Simulation summary

In experiments on ZnBa2TeO6 (12-layer polytype, R-3m), the band gap is 3.52 eV (powder, UV-visible absorption). We ran G0W0 with the Wannier-Mott model (from r²SCAN) on cubic ZnBa2TeO6 (Fm-3m, cubic) (remark: with the binding by the Wannier-Mott model) and found that its calculated G0W0+BSE optical gap is 3.07 eV.
We ran G0W0 with the Bethe-Salpeter equation (from r²SCAN) on trigonal potassium aluminum molybdate (P-3m1, trigonal) and found that its calculated G0W0+BSE optical gap is 4.45 eV, its energy of the lowest-lying direct excitonic state at the G₀W₀+BSE level is 4.46 eV and its calculated binding energy of the exciton associated with the optical gap is 2.33 eV.
We ran G0W0 with the Wannier-Mott model (from r²SCAN) on TlBa2NbO6 (I4/m) (remark: with the binding by the Wannier-Mott model) and found that its calculated G0W0+BSE optical gap is 3.46 eV.
When Li2Mg5Ge2Te8 (P-3m1) is calculated with G0W0 with the Wannier-Mott model (from r²SCAN) (remark: estimated for the indirect exciton, with the direct one at 1.86 eV, and with the binding by the Wannier-Mott model), the calculated G0W0+BSE optical gap is 1.66 eV.
When monoclinic ThTeO5 (C2/c, monoclinic) is calculated with G0W0 with the Bethe-Salpeter equation (from r²SCAN) (remark: estimated for the indirect exciton, with the direct one at 4.26 eV), the calculated G0W0+BSE optical gap is 4.01 eV.
We ran G0W0 with the Bethe-Salpeter equation (from r²SCAN) on orthorhombic Na2NO3Cl (Pnma, orthorhombic) and found that its calculated G0W0+BSE optical gap is 3.44 eV, its energy of the lowest-lying direct excitonic state at the G₀W₀+BSE level is 3.44 eV and its calculated binding energy of the exciton associated with the optical gap is 4.40 eV.
We ran G0W0 with the Wannier-Mott model (from r²SCAN) on rhombohedral Au3K3P2 (R-3m, rhombohedral) (remark: with the binding by the Wannier-Mott model) and found that its calculated G0W0+BSE optical gap is 1.86 eV.
We ran G0W0 with the Bethe-Salpeter equation (from r²SCAN) on monoclinic Pb2LiBr5 (C2/c, monoclinic) (remark: estimated for the indirect exciton, with the direct one at 4.36 eV) and found that its calculated G0W0+BSE optical gap is 4.22 eV.
In experiments on Li2ZrTeO6 (R3), the band gap is 4.06 eV. We ran G0W0 with the Bethe-Salpeter equation (from r²SCAN) on Li2ZrTeO6 (R3) (remark: estimated for the indirect exciton, with the direct one at 5.06 eV) and found that its calculated G0W0+BSE optical gap is 4.69 eV.
In experiments on VLiCs2O4 (Cmc21), the band gap is 3.7 eV (orthorhombic Cmc21, powder, UV-vis-NIR diffuse reflectance). When orthorhombic VLiCs2O4 (Cmc21, orthorhombic) is calculated with G0W0 with the Bethe-Salpeter equation (from r²SCAN), the calculated G0W0+BSE optical gap is 4.08 eV, the energy of the lowest-lying direct excitonic state at the G₀W₀+BSE level is 4.17 eV and the calculated binding energy of the exciton associated with the optical gap is 2.68 eV.
We ran G0W0 with the Bethe-Salpeter equation (from r²SCAN) on Mg2Ga2O5 (P21) (remark: estimated for the indirect exciton, with the direct one at 5.36 eV) and found that its calculated G0W0+BSE optical gap is 5.23 eV.
We ran G0W0 with the Bethe-Salpeter equation (from r²SCAN) on Cs2(NO3)F (Cm) and found that its calculated G0W0+BSE optical gap is 3.42 eV, its energy of the lowest-lying direct excitonic state at the G₀W₀+BSE level is 3.42 eV and its calculated binding energy of the exciton associated with the optical gap is 4.48 eV.